Calculated properties

According to vdW-DF, Ni2Ge [P63/mmc] (at 3 GPa) has a volume per atom of 12.4 Å³ per atom.
According to BLYP, Hg2TeS [P-4m2] has a volume per atom of 34.4 Å³ per atom.
At the GGA-PBE level, Zn2NBr [#62] (ε_biax = -1.2% in the (100) plane) shows a volume per atom of 18.5 Å³ per atom.
According to GGA-PBE, CaMnGa3 intermetallic [#123] has a volume per atom of 18.8 Å³ per atom.
At the CHGNet 0.3.0 (machine-learned potential) level, VTi2CN2 [#12] (ε_biax = -1% in the (100) plane) shows a volume per atom of 9.4 Å³ per atom.
According to GGA-PBEsol, the tantalum chromium molybdenum phosphide Ta2CrMoP4 [#156] has a volume per atom of 14.3 Å³ per atom.
At the MACE-MPA-0 (machine-learned potential) level, Mg2SiO4 [P63mc] shows a volume per atom of 11.0 Å³ per atom. Experiment gives Mg2SiO4 (Pnma) a volume of 10.33 Å³/atom (298 K, diffraction).
According to GGA-PBE, HfGeSi [#43] (external pressure of 1.5 GPa) has a volume per atom of 16.8 Å³ per atom.